Computed values

According to r²SCAN, ZrF4 (space group I-42m) has a formation enthalpy of -3.99 eV per atom. Measurements on ZrF4 (β, monoclinic, C2/c) find a formation enthalpy of -456.8 kcal/mol (single crystal, 298.15 K).
At the r2SCAN+rVV10 level, CoHf5LuTe2 (space group Amm2, No. 38) shows a transport spin polarisation Pt (negative for minority spin) of 0.0 %, a root mean square Fermi velocity of 3.95 10⁵ m/s, a min. plasma freq. over all directions of 1.14 eV, a ρλ figure of merit of 18.9 10⁻¹⁶ Ω m², a minimum ρλ over the transport axes of 7.0 10⁻¹⁶ Ω m² and a ρ × λ (worst-case axis) of 154.3 10⁻¹⁶ Ω m².
According to r2SCAN+D4, GaSeBr4Cl3 (space group R3m, No. 160) has an atomic volume of 34.8 Å3/atom.
At the r2SCAN+rVV10 level, Th2NaS6 (space group Pmm2, No. 25) shows a formation enthalpy of -1.74 eV per atom.
At the HSE level, HfO2 (space group P42/nmc) shows a calculated VBM–CBM gap of 6.37 eV. In the lab, HfO2 (phase not stated) shows a band gap of 5.8 eV (approximate value).
At the PBEsol, at 300 K with vibrations level, Nd3AlN (space group Pm-3m) shows a vibrationally corrected PBEsol equilibrium volume at room temperature of 24.28 Å3/atom.
According to r2SCAN+rVV10, BiSeBr (space group Pnma) (remark: without LO-TO splitting) has a top zone-centre optical mode of 192 cm^-1. As measured, BiSeBr (Pnma) has a highest zone-centre phonon of 180 cm⁻¹ (film, Raman).
At the r²SCAN level, Al2RuRe8Si3 (space group P4/mmm, No. 123) shows a R(58.4 nm) from TDDFT of 38.6 %, a R(30.4 nm) from TDDFT of 0.43 %, an absorption length at 58.4 nm (TDDFT) of 5.7 nm and an absorption length at 30.4 nm (TDDFT) of 37.8 nm.